DFT results

When a (11-20)-oriented surface of ordered AlAs0.5Sb0.5 [R3m, no. 160] (6.3 Å thin film) is calculated with HSE06@PBE, the calculated smallest direct gap is 0.713 eV.

When a (11-20)-oriented surface of Al2CS [R-3m, no. 166] (9.6 Å thin film) is calculated with PBEsol (remark: doubtful: the gap is so narrow that the bands may be crossed or inverted), the calculated smallest direct gap is 0.400 eV.

When InSe [Pnnm] is calculated with HSE06@PBE, the calculated smallest direct gap is 1.675 eV. Experiment gives InSe (rhombohedral, R3m) a smallest direct gap of 1.35 eV.

When ordered Hf0.5Ti0.5O2 [I41md, no. 109] is calculated with PBE, the calculated smallest direct gap is 2.506 eV.

We ran HSE06@PBE on Sb2Ge3O9 [P63/m] and found that its calculated smallest direct gap is 4.743 eV.

We ran HSE06@PBE on rutile germania and found that its calculated smallest direct gap is 3.702 eV. When it is measured, the band gap is 4.68 eV (rutile, 10 K, optical absorption).

When a (110)-oriented surface of calcium sulphate (CaSO4) [F-43m, no. 216] (6.0 Å thin film) is calculated with PBE0@PBE, the calculated smallest direct gap is 7.638 eV.

When a (100)-oriented surface of tetragonal yttrium oxyfluoride (9.5 Å thin film) is calculated with PBEsol, the calculated smallest direct gap is 4.253 eV. Measurements on bulk YOF (R-3m) find a band gap of 7.2 eV (powder).

When a (100)-oriented surface of zinc metasilicate (ZnSiO3) [C2/m, no. 12] (11.8 Å thin film) is calculated with HSE06@PBE, the calculated smallest direct gap is 3.312 eV.

When a 2D form of PtSnS2Se2 [P2/m, no. 10] (2-layer) is calculated with HSE06@PBE, the calculated smallest direct gap is 1.976 eV.

We ran revPBE on a (11-20)-oriented surface of ordered Ga0.5Al0.5P0.5Sb0.5 [R3m, no. 160] (4.1 Å thin film) and found that its calculated smallest direct gap is 1.846 eV.

We ran HSE06@PBE on a (10-10)-oriented surface of ordered KCl0.5Br0.5 [R-3m, no. 166] (5.1 Å thin film) and found that its calculated smallest direct gap is 4.981 eV.

We ran PBE0@PBE on Bi3SbTe6 [Cm, no. 8] and found that its calculated smallest direct gap is 1.200 eV.

When a (11-20)-oriented surface of CuPt-ordered GaP0.5As0.5 [R3m, no. 160] (8.0 Å thin film) is calculated with HSE06@PBE, the calculated smallest direct gap is 2.177 eV. Measurements on GaP0.5As0.5 (alloy, F-43m) find a smallest direct gap of 2.04 eV (polycrystal, 1e+17 carriers per cm³, 300 K, electroreflectance).

When a (110)-oriented surface of indium(III) arsenide (InAs) (10.9 Å thin film) is calculated with HSE06+D3(BJ), the calculated smallest direct gap is 1.178 eV. As measured, bulk InAs (zincblende, F-43m) has a band gap of 0.35 eV (300 K).

When a (10-10)-oriented surface of 2H-germanium (film thickness: 10.4 Å, termination: H) is calculated with HSE06, the calculated smallest direct gap is 1.349 eV.